{"compound": "HgGeNAs", "space_group": "P3m1", "method": "PBE", "remark": "doubtful", "elastic tensor component C44 [GPa]": 16.66, "Poisson's ratio (Hill)": 0.317, "longitudinal wave velocity of the polycrystalline aggregate [km/s]": 3.756, "v_t (polycrystal) [km/s]": 1.946, "θ_D from the mean sound velocity [K]": 236.2}
{"compound": "PbTi2HfO6", "space_group": "P4/mmm", "method": "PBE", "elastic tensor component C44 [GPa]": 18.00, "Poisson's ratio (Hill)": 0.407, "longitudinal wave velocity of the polycrystalline aggregate [km/s]": 5.025, "v_t (polycrystal) [km/s]": 1.989, "θ_D from the mean sound velocity [K]": 294.8}
{"compound": "HfSiC₂", "space_group": "P3m1", "method": "PET-MAD-S 1.6 (machine-learned potential)", "elastic tensor component C44 [GPa]": 40.67, "Poisson's ratio (Hill)": 0.307, "longitudinal wave velocity of the polycrystalline aggregate [km/s]": 6.059, "v_t (polycrystal) [km/s]": 3.196, "θ_D from the mean sound velocity [K]": 451.3}
{"compound": "Cu", "method": "PBEsol", "elastic tensor component C44 [GPa]": 91.37, "Poisson's ratio (Hill)": 0.342, "longitudinal wave velocity of the polycrystalline aggregate [km/s]": 5.131, "v_t (polycrystal) [km/s]": 2.515, "θ_D from the mean sound velocity [K]": 373.2, "experiment": "C44 75 GPa (cubic, single crystal, 298 K), Poisson's ratio 0.34 (fcc, 293 K), longitudinal speed of sound 4.76 km/s (293 K, ultrasonic), transverse speed of sound 2.27 km/s (approximate), Debye temperature 344 K (calorimetric, limit T to 0 K)"}
{"compound": "YSc₂InN₄", "space_group": "I4/mmm", "method": "PET-OMAD-S (machine-learned potential)", "elastic tensor component C44 [GPa]": 117.1, "Poisson's ratio (Hill)": 0.237, "longitudinal wave velocity of the polycrystalline aggregate [km/s]": 7.589, "v_t (polycrystal) [km/s]": 4.457, "θ_D from the mean sound velocity [K]": 636.2}
{"compound": "Ti2NbN3", "space_group": "I4/mmm", "method": "PET-OMAD-S (machine-learned potential)", "elastic tensor component C44 [GPa]": 103.1, "Poisson's ratio (Hill)": 0.263, "longitudinal wave velocity of the polycrystalline aggregate [km/s]": 8.307, "v_t (polycrystal) [km/s]": 4.709, "θ_D from the mean sound velocity [K]": 730.0}
{"compound": "KLaHfO4", "space_group": "P4/nmm", "method": "MACE-MPA-0 (machine-learned potential)", "elastic tensor component C44 [GPa]": 29.91, "Poisson's ratio (Hill)": 0.284, "longitudinal wave velocity of the polycrystalline aggregate [km/s]": 4.585, "v_t (polycrystal) [km/s]": 2.517, "θ_D from the mean sound velocity [K]": 330.4}
{"compound": "Cs₄NiAs₂Cl₁₂", "space_group": "R3̄m", "method": "SevenNet-0 (machine-learned potential)", "elastic tensor component C44 [GPa]": 2.24}
{"compound": "In₂CO", "space_group": "P3m1", "method": "SevenNet-l3i5 (machine-learned potential)", "elastic tensor component C44 [GPa]": 41.51, "Poisson's ratio (Hill)": 0.326, "longitudinal wave velocity of the polycrystalline aggregate [km/s]": 4.758, "v_t (polycrystal) [km/s]": 2.416, "θ_D from the mean sound velocity [K]": 314.7}
{"compound": "B2NP", "space_group": "R3m", "method": "PBEsol", "elastic tensor component C44 [GPa]": 179.3}
{"compound": "S", "space_group": "P3₁21", "method": "LDA", "remark": "doubtful: it relaxed to a cell whose proportions differ from the given one's by over 8%", "elastic tensor component C44 [GPa]": 39.28, "Poisson's ratio (Hill)": 0.282, "experiment": "S (amorphous, glassy): Poisson's ratio 0.379 (273 K)"}
{"compound": "AgCu₂Sn", "space_group": "P3m1", "method": "MACE-MPA-0 (machine-learned potential)", "elastic tensor component C44 [GPa]": 16.57, "Poisson's ratio (Hill)": 0.418, "longitudinal wave velocity of the polycrystalline aggregate [km/s]": 3.217, "v_t (polycrystal) [km/s]": 1.208, "θ_D from the mean sound velocity [K]": 157.2}
{"compound": "TaNbN2", "space_group": "P3m1", "method": "PET-MAD-S 1.6 (machine-learned potential)", "elastic tensor component C44 [GPa]": 42.94}
{"compound": "Ir₃Ni₂Si₁₀", "space_group": "I4/mmm", "method": "PET-OMat-S (machine-learned potential)", "elastic tensor component C44 [GPa]": 46.81, "Poisson's ratio (Hill)": 0.393, "longitudinal wave velocity of the polycrystalline aggregate [km/s]": 5.408, "v_t (polycrystal) [km/s]": 2.271, "θ_D from the mean sound velocity [K]": 312.2}
{"compound": "In₄PAs₂Sb", "space_group": "I4̄2m", "method": "PET-OMAD-S (machine-learned potential)", "elastic tensor component C44 [GPa]": 34.63, "Poisson's ratio (Hill)": 0.297, "hardness (Vickers, empirical estimate) [GPa]": 3.800, "longitudinal wave velocity of the polycrystalline aggregate [km/s]": 3.991, "v_t (polycrystal) [km/s]": 2.145, "θ_D from the mean sound velocity [K]": 232.3}
{"compound": "rock-salt VN", "space_group": "Fm-3m", "method": "PBE", "elastic tensor component C44 [GPa]": 129.8, "Poisson's ratio (Hill)": 0.280, "longitudinal wave velocity of the polycrystalline aggregate [km/s]": 9.293, "v_t (polycrystal) [km/s]": 5.134, "θ_D from the mean sound velocity [K]": 826.7, "experiment": "Debye temperature 420 K (B1, calorimetric, computed per mole of metal atoms only, low-temperature specific heat); VN (Fm-3m): C44 133 GPa (film, line-focus acoustic microscopy), Poisson's ratio 0.256 (film, VRH average of measured elastic constants)"}